Benchmark for C5H3Br2N (Pnma)

Volume
- calculated, r²SCAN+rVV10: 13.9 Å³/atom
- experiment: 14.37 Å³/atom (90 K, diffraction)